DFT results

DFT (LDA) predicts that a two-dimensional (2D) nanosheet of CuO (cupric oxide) has an electron work function of 5.35 eV. DFT-PBE predicts that Cu3Cl2Br (space group I4/mmm, #139) (remark: without LO-TO splitting) has a highest optical phonon frequency at Γ of 187 cm^-1. r2SCAN+D3(BJ) gives TiMoS4 (space group P-6m2, #187) a ρ of 4.086 g/cm3, a nearest-neighbor distance averaged over all atoms of 2.413 Å, a cell length a of 3.243 Å, a unit-cell parameter c of 12.14 Å and a Ti-site bond length averaged over the 6 nearest neighbours of 2.408 Å. DFT-PBEsol predicts that Al4NPAs2 (space group P-42m, #111) (pressurized to 2 GPa) (remark: doubtful) has a density of electronic states g(E) within roughly 0.2 eV on either side of the Fermi level of 0.031 states/eV per atom. DFT-PBEsol predicts that HfZr (space group P-6m2, #187) has a density of electronic states g(E) within roughly 0.2 eV on either side of the Fermi level of 0.902 states/eV per atom and an avg. Fermi velocity vF of 3.056 10⁵ m/s. rev-vdW-DF2 predicts that GaAlB2N4 (space group Pmm2, #25) has a heat of formation of -0.29 eV/atom. MACE-MPA-0 (machine-learned potential) predicts that SiGe (space group R3m) (-3% biaxial strain in the (11-20) plane) has an E_strained − E_unstrained of 20.82 meV atom⁻¹ and an average in-plane stress (σxx + σyy)/2 (tensile > 0) of -5.233 GPa. DFT-PBEsol predicts that AuAgCd2 (space group Fm-3m) (on the lattice of AuAgZn2) has a bulk modulus of 271 GPa. r2SCAN+rVV10 gives HfSi3C4 (space group P3m1, #156) (remark: doubtful: it includes the strain energy of another functional's geometry) a heat of formation of -0.25 eV/atom. DFT-PBEsol gives SrSnS3 (space group Pnma, #62) (uniaxially strained by +3% along [100]) an average electron effective mass of 0.52 mₑ. DFT-PBE gives TaNbO5 (space group I4mm) (at 8 GPa) a cell length a of 5.244 Å, a unit-cell parameter c of 9.249 Å, a ρ of 4.621 g/cm3, a nearest-neighbor distance averaged over all atoms of 1.883 Å, a d_min(O–first shell) of 1.855 Å and a first-shell O bond distance (max.) of 1.915 Å. DFT-PBEsol gives Pb6Zn2S3Se5 (space group Pm, #6) a computed lowest direct band-gap energy E_dir of 0.531 eV. DFT (LDA) predicts that simple cubic bismuth (space group Pm-3m, #221) has a ρ of 10.66 g/cm3, a nearest-neighbor distance averaged over all atoms of 3.193 Å, a cell length a of 3.193 Å and a Bi-site bond length averaged over the 6 nearest neighbours of 3.193 Å. In the lab, Bi (R-3m) shows a density of 9.747 g/cm³ (at STP). PW91 gives VWO5 (space group Amm2, #38) a net spin moment of 0.11 μB per atom. MACE-MPA-0 (machine-learned potential) predicts that MnCo7 (space group Cmm2, #35) ([100] axis strained by +3%, remaining dimensions unchanged) has an E_strained − E_unstrained of 7.102 meV atom⁻¹ and a uniaxial normal stress (compression negative) of 6.609 GPa. GW (G₀W₀@PBEsol) gives TlSe-type thallium indium disulfide a computed lowest direct band-gap energy E_dir of 1.632 eV. Experiment gives TlInS2 (layered, C2/c) a smallest direct gap of 2.58 eV (10 K, absorption and reflection spectroscopy).